Rb2Se3 (Cmc21): theory against experiment

### Volume
| source | value | notes |
|---|---|---|
| vdW-DF-C09 | 32.15 Å³/atom | calculated |
| optB86b-vdW | 32.65 Å³/atom | calculated |
| r2SCAN+rVV10 | 33.03 Å³/atom | calculated |
| DFT (PBE) | 35.38 Å³/atom | calculated |
| PET-OMAD-S (machine-learned potential) | 32.16 Å³/atom | calculated |
| SevenNet-l3i5 (machine-learned potential) | 36.01 Å³/atom | calculated |
| DFT (PBEsol) | 32.21 Å³/atom | calculated |
| r2SCAN meta-GGA | 34.49 Å³/atom | calculated |
| PET-OMat-S (machine-learned potential) | 35.91 Å³/atom | calculated |
| lab | 34.02 Å³/atom | diffraction |